DFT results

fluorite-type CoSi₂ by r2SCAN meta-GGA → electronic density of states near the Fermi level (within about 0.2 eV) 0.322 states/eV per atom, average v_F 7.852 10⁵ m/s
Ni4SiPd3 [Pm], no spin by DFT (PBEsol) → electronic density of states near the Fermi level (within about 0.2 eV) 1.301 states/eV per atom, energy with respect to the ferromagnetically initialized state 0.61 meV per Ni atom
GaSb [R-3m] by DFT (PBE) (remark: doubtful) → electronic density of states near the Fermi level (within about 0.2 eV) 0.029 states/eV per atom
FeAs [P6₃/mmc] by DFT-LDA → electronic density of states near the Fermi level (within about 0.2 eV) 0.956 states/eV per atom, average v_F 3.134 10⁵ m/s, spin polarisation near the Fermi level -35.13 %, largest atomic spin magnetic moment 0.908 μ_B [measured: FeAs (Pnma): ordered moment 0.5 μB (for Fe, taking the order as a simple spiral, at 4 K, by neutron diffraction, on a powder)]
Li₂OsFeN₆ [R-3], under 4 GPa by optB86b-vdW → electronic density of states near the Fermi level (within about 0.2 eV) 0.628 states/eV per atom, spin polarisation near the Fermi level 21.35 %, largest atomic spin magnetic moment 0.733 μ_B
TaNbRu2Co2 [Imm2], -1.5% uniaxial strain along [010], other dimensions held by r2SCAN meta-GGA → electronic density of states near the Fermi level (within about 0.2 eV) 1.277 states/eV per atom, elastic strain energy 4.402 meV atom⁻¹, uniaxial stress (tension positive) -6.604 GPa
SnWTe₄ [P-6m2] by rev-vdW-DF2 → electronic density of states near the Fermi level (within about 0.2 eV) 0.388 states/eV per atom
MnFeCo₃Pd₃ [P4mm], biaxially strained by +1.6% in the (001) plane, cell otherwise fixed by RPBE → electronic density of states near the Fermi level (within about 0.2 eV) 0.942 states/eV per atom, spin polarisation near the Fermi level -65.94 %, largest atomic spin magnetic moment 3.800 μ_B